* half-Heusler MnNiSb (space group F4̄3m, #216): SevenNet-l3i5 (machine-learned potential) lowest optical phonon at the zone centre (negative if imaginary) 161.0 cm⁻¹
* w-aluminum nitride: LDA (VWN) computed smallest direct gap 4.204 eV [measured: band gap 6.2 eV (adamantine, 300 K)]
* hexagonal NiCuSn₂ (space group P6̄m2, #187): DFT (PBE) density of states within about 0.2 eV of the Fermi level 0.400 states/eV per atom
* monoclinic CoPt₃Ge₂Si₂ (space group Pm, #6): PW91 density of states within about 0.2 eV of the Fermi level 0.292 states/eV per atom
* trigonal InGaAl₂N₄ (space group P3m1, #156), +1% [11̄00] uniaxial strain: DFT (PBEsol) volume 11.9 Å³ per atom
* rutile NbO2 (space group P42/mnm): DFT (PBE) volume 12.0 Å³ per atom [measured: NbO2 (I41/a): volume 11.59 Å³/atom (diffraction)]
* monoclinic WTi₃O₈ (space group C2/m, #12), (001) biaxial strain, ε_∥ = +2%, ε_⊥ = 0: DFT (PBEsol) density of states within about 0.4 eV of the Fermi level 0.564 states/eV per atom
* orthorhombic Mo₃ReTe₈ (space group Pmm2, #25): optB88-vdW formation energy -0.05 eV per atom
* L12 Fe₃Pt: r2SCAN+rVV10 volume 13.0 Å³ per atom [measured: volume 12.97 Å³/atom (diffraction)]
* orthorhombic PbSn₃S₈ (space group Cmmm, #65): SevenNet-0 (machine-learned potential) lowest optical phonon at the zone centre (negative if imaginary) -56.38 cm⁻¹
* rhombohedral InB₄N₅ (space group R3m, #160): PET-MAD-S 1.6 (machine-learned potential) (remark: without LO-TO splitting) highest zone-center phonon frequency 1167 cm⁻¹
* orthorhombic Cd₅Ga₃ (space group Pmmm, #47), (010) biaxial strain, ε_∥ = +3%, ε_⊥ = 0: vdW-DF-C09 (remark: doubtful) density of states within about 0.2 eV of the Fermi level 0.348 states/eV per atom